Calculated properties

Compound & Space group & System & Functional & Remark & Result & measured \\
\hline
MgCd₂Ti₃Ru₃Ir₃ & Imm2 & - & MACE-MPA-0 (machine-learned potential) & - & transverse speed of sound in a polycrystal 2.433 km/s; elastic Debye temperature 326.6 K & - \\
C & R-3m & +1.2% uniaxial strain along [0001] & GFN1-xTB (tight binding) & - & energy relative to the unstrained cell 0.101 meV/atom; uniaxial stress, positive in tension 0.302 GPa & - \\
GeSi₄C₅ & R3m & - & PET-OMat-S+D3(BJ) (machine-learned potential) & without LO-TO splitting & highest zone-center phonon frequency 924 cm-1 & - \\
TeO3 & R-3c & -4.5% biaxial strain in the (11-20) plane & r2SCAN+D3(BJ) & without LO-TO splitting & highest zone-center phonon frequency 907 cm-1 & - \\
BeHg₂MgTe₄ & I4̄ & - & HSE06 & - & volume 31.1 Å³/atom & - \\
Ga4AlBN6 & R3 & at 2 GPa & PET-OMAD-S (machine-learned potential) & - & lowest optical phonon at the zone centre (negative if imaginary) 157.7 cm⁻¹ & - \\
HfPdAgAl & F-43m & at 10 GPa & r²SCAN & - & volume 15.9 Å³/atom & - \\
scheelite-type CaMoO4 & I41/a & +1.5% uniaxial strain along [110] & r2SCAN0 & - & calculated smallest direct gap 6.089 eV & unstrained CaMoO4 (I41/a): band gap = 3.87 eV (powder, optical band gap) \\
ScPd₂CuGa₂ & P3̄m1 & - & r²SCAN & - & formation energy -0.63 eV/atom & - \\
Pd₅In & P4/mmm & - & PBEsol & - & resistivity times mean free path, ρλ (along c) 9.842 10⁻¹⁶ Ω m² & - \\
NaCuHgSnSe₄ & I4̄ & +2.4% isotropic strain within the (110) plane & SevenNet-0 (machine-learned potential) & - & energy relative to the unstrained cell 5.402 meV/atom; mean in-plane stress, positive in tension 1.299 GPa & - \\
Ti₂GeO & R3m & - & MACE-MPA-0 (machine-learned potential) & doubtful: it relaxed to a cell whose proportions differ from the given one's by over 8%; without LO-TO splitting & highest zone-center phonon frequency 341 cm-1 & - \\